Au$_4$PdIn$_2$Sn intermetallic (Pmm2, no. 25); PET-OMat-S (machine-learned potential); volume per atom 20.8 Å³ per atom
ordered Sn$_{0.625}$Si$_{0.375}$ (P3m1, no. 156); GFN1-xTB (tight binding); volume per atom 29.2 Å³ per atom
ordered Sn$_{0.5}$Si$_{0.25}$Ge$_{0.25}$O$_2$ (Immm, no. 71), (001)-plane biaxial strain: -2.25%; PBEsol; volume per atom 10.0 Å³ per atom
V$_4$Zn$_5$ intermetallic (I4/mmm, no. 139), (001)-plane biaxial strain: +1.6%; PBEsol; volume per atom 13.6 Å³ per atom [measured: unstrained V4Zn5 (I4/mmm): volume = 14.22 Å³/atom (diffraction)]
HfSnO$_4$ (hafnium tin oxide) (I4$_1$/a, no. 88), at 4 gigapascals; MS2; volume per atom 10.9 Å³ per atom
WRh$_3$ intermetallic (P6$_3$/mmc, no. 194), (0001)-plane biaxial strain: -1%; PBE; volume per atom 14.2 Å³ per atom [measured: unstrained WRh3 (P63/mmc): volume = 14.00 Å³/atom (diffraction)]
NaLi$_2$CuO$_2$ (sodium lithium copper oxide) (I4mm, no. 107), (001)-plane biaxial strain: -3%; SevenNet-l3i5 (machine-learned potential); volume per atom 11.7 Å³ per atom
MgSb$_2$ (magnesium antimonide) (P2$_1$/m, no. 11); PBEsol; volume per atom 26.0 Å³ per atom